Simulation summary

Crystal; Symmetry; System; lab value; Method; Remark; Calculated electronic band gap [eV]
cubic perovskite TiPbO3; -; relaxed from Pmmm; -; B3LYP; -; 3.14
ordered Ge0.25Si0.75O2; C2/m; -0.8% isotropic strain within the (001) plane; -; DFT (PBEsol); -; 4.03
ordered Ga0.5Sc0.5N; R3m; using the GaAlN2 cell parameters; -; DFT (PBE); -; 3.03
hawleyite (CdS); -; -; band gap 2.48 eV (cubic); WC; -; 0.97
Ti2MnCdO6; R3; biaxially strained by +1.5% in the (0001) plane, cell otherwise fixed; -; DFT-LDA; -; 1.44
Ga4AsPSb2; Pm; -; -; PBE+D3; doubtful: the cell isn't fully relaxed; 0.00
TiZnMnO4; Imma; uniaxial strain ε = -1.5% along [001]; -; DFT (PBE); -; 0.00
ordered Li3OCl0.5Br0.5; P4/mmm; uniaxial strain ε = +1.2% along [001]; -; HSE06@PBE; -; 6.09
ordered Cd0.25Zn0.75O; -; sheet; -; HSE06 hybrid DFT; -; 2.40
AlGa2YN4; Pm; -; -; HSE06@PBE; -; 2.84
TiScCN; R3m; -; -; DFT (PBEsol); -; 0.00
VTi3C2N2; Cm; biaxially strained by -3.6% in the (001) plane, cell otherwise fixed; -; optB88-vdW; -; 0.00
2H-WSSe; -; -; WSSe (P3m1): optical gap 1.89 eV (film, 1 layer, 4 K, reflectance contrast and photoluminescence); HSE06 hybrid DFT; -; 1.29
ordered Na0.75Li0.25S; P-3m1; +1.2% isotropic strain within the (0001) plane; -; HSE06@PBE; -; 2.43
SnCdGe2O7; C2; -2.4% isotropic strain within the (001) plane; -; DFT (PBEsol); -; 1.86
cubic RuTe2; -; +3% isotropic strain within the (001) plane; unstrained RuTe2 (Pa-3): band gap 0.39 eV (single crystal, optical absorption); r2SCAN meta-GGA; -; 0.36
Na2Zn2CSe; P4mm; +2.4% uniaxial strain along [001]; -; HSE06@PBE; -; 1.16
Sn2CGe; R3m; -; -; DFT (PBE); -; 0.00
BaK2GeO4; I-4; at 12 GPa; -; AM05; -; 3.66
ordered In0.5Ga0.5Se0.5Te0.5; P3m1; -; -; PBEsol+D3; doubtful: the gap is so narrow that the bands may be crossed or inverted; 0.13
VTi2MoO8; Cmm2; -; -; DFT (PBE); -; 0.00
LaAsTe3; P2_1/m; uniaxial strain ε = +3% along [100]; -; DFT-LDA; -; 0.00
ordered SnS1.5Se0.5; Imm2; uniaxial strain ε = +2.4% along [100]; -; HSE06@PBE; -; 1.58
HfFe2PbO6; R32; -; -; DFT (PBEsol); -; 0.00